First-principles data

beta-lutetium pyrosilicate / HSE06@PBE / calculated smallest direct gap: 6.621 eV; vs experimental value: optical gap = 7.15 eV (10 K, exciton peak in synchrotron VUV luminescence excitation)
Zn4TeSe3 (space group P-43m) / HSE06@PBE / calculated smallest direct gap: 1.954 eV
ordered RbBr0.8I0.2 (space group No. 123), at 1.5 GPa / RPBE / calculated smallest direct gap: 3.983 eV
WSeTe (space group P-6m2) / optB88-vdW / calculated smallest direct gap: 0.227 eV
ordered W0.75Mo0.25O3 (space group No. 8) / mBJ / calculated smallest direct gap: 2.119 eV
In2AlAs3 (space group I-4m2) / PBE0@PBE / calculated smallest direct gap: 1.491 eV
HfSiO4 (hafnium orthosilicate) (space group No. 187), +1% biaxial strain in the (10-10) plane / HSEsol / calculated smallest direct gap: 6.339 eV
ceria (CeO2) (space group Fm-3m) / LDA / calculated smallest direct gap: 2.070 eV; vs experimental value: smallest direct gap = 3.37 eV (fluorite, powder, diffuse reflectance)